DFT results

We ran r2SCAN meta-GGA on Mg2Zn3S4Te (R3m) and found that its theoretical smallest direct gap is 0.695 eV. We ran HSE06+D3 on hafnium trisulfide (HfS₃) (P2₁/m, No. 11) (-1.5% uniaxial strain along [100]) and found that its theoretical smallest direct gap is 2.015 eV, its m_h* (harmonic average over directions) is 0.697 m_0, its E_strained − E_unstrained is 1.863 meV atom⁻¹ and its longitudinal stress in uniaxial tension (+) or compression (−) is -1.817 GPa. Measurements on HfS3 (monoclinic ZrSe3-type, P21/m) find a smallest direct gap of 2.3 eV (nanostructure, UV-vis-NIR absorption). When AuCuCl₆ (R3̄, No. 148) is calculated with B3PW91 (remark: doubtful), the theoretical smallest direct gap is 1.063 eV. When Ca₃Ga₂O₆ (I4/mmm, No. 139) is calculated with LAK, the theoretical smallest direct gap is 3.204 eV. We ran r2SCAN+rVV10 on C₁₂H₄Br₄Se₂S₄ (P1̄, No. 2) (remark: doubtful: the gap is so narrow that the bands may be crossed or inverted) and found that its theoretical smallest direct gap is 0.174 eV. When MgCd2F6 (P-31m) (on the lattice of MgZn2F6) is calculated with r2SCAN meta-GGA, the theoretical smallest direct gap is 5.411 eV. We ran evGW0@r2SCAN on MgHg₂Zn₃Se₆ (Pmm2, No. 25) (at 2 GPa) and found that its theoretical smallest direct gap is 1.543 eV. When C₇H₁₀O₅ (P1, No. 1) is calculated with DD-r2SCANH, the theoretical smallest direct gap is 9.290 eV. When Ga₂Al₃As₄Sb (Imm2, No. 44) is calculated with revPBE0, the theoretical smallest direct gap is 2.278 eV. When CuGaTi₂O₆ (R3, No. 146) (-3.6% biaxial strain in the (10-10) plane) is calculated with HSE06 hybrid DFT, the theoretical smallest direct gap is 2.056 eV. When BaMoO4 (I41/amd) is calculated with DD-PBE0, the theoretical smallest direct gap is 6.973 eV. Experiment gives BaMoO4 (scheelite, I41/a) an optical gap of 4.47 eV (powder, ball-milled 30 min at 850 rpm, crystallite size 27 nm, UV-Vis absorption). When Ba₅SnS₆ (C2/m, No. 12) is calculated with Hartree-Fock, the theoretical smallest direct gap is 8.129 eV. When ordered Mo₀.₇₅W₀.₂₅O₃ (Cm, No. 8) (+2% biaxial strain in the (001) plane) is calculated with HSEsol, the theoretical smallest direct gap is 3.249 eV. We ran HISS on C₄H₅NO₄S (P1̄, No. 2) (+2% biaxial strain in the (100) plane) and found that its theoretical smallest direct gap is 5.471 eV. When CdZnGeSe4 (I-4) (-1.5% biaxial strain in the (001) plane) is calculated with PBEsol+D3, the theoretical smallest direct gap is 0.893 eV. We ran BEEF-vdW on BaS (P63/mmc) and found that its theoretical smallest direct gap is 2.375 eV. As measured, BaS (phase not stated) has a smallest direct gap of 3.94 eV (2 K, at X).